formula	space group	case	method	theoretical energy gap [eV]	lab value
Bi2RuFeO6	P4/mmm	pressurized to 8 GPa	HSEsol	0.00	-
PtZrTiS6	-	nanosheet, +0.75% equibiaxial in-plane strain	r2SCAN meta-GGA	1.25	-
tin(IV) nitride (Sn3N4)	I-43d	-	HSE06@PBE	0.62	Sn3N4 (Fd-3m): band gap 1.6 eV (powder, soft X-ray absorption and emission spectroscopy)
HfSn3O8	C2/m	-	HSE03	3.12	-
A15 triniobium aluminide	Pm-3n	+1% [110] uniaxial strain	GGA-PBE	0.00	unstrained Nb3Al (Pm-3n): band gap 0 eV (a metal, no gap)
Li7Sn2	Cmmm	+1.5% uniaxial deformation along [010], cell otherwise fixed	r2SCAN meta-GGA	0.00	-
HgBi2O6	P42/mnm	-	GGA-PBEsol	0.00	-
SnZnO2	Cmc21	-	r2SCAN+rVV10	1.14	-
zinc-blende cadmium sulphide	-	-	HSE06 hybrid DFT	1.87	band gap 2.42 eV (sphalerite, 298 K)
cubic cesium silver indium bromide	-	-	r2SCAN meta-GGA	0.72	optical gap 2.36 eV (powder, diffuse reflectance)
4H-silicon carbide	P63mc	(11-20) plane strained biaxially by -0.8%	HSE06 hybrid DFT	3.14	unstrained SiC (4H, P63mc): band gap 3.26 eV (indirect)
MgCd2ZnTe4	Cm	(001) plane strained biaxially by -1%	PBE0@PBE	2.45	-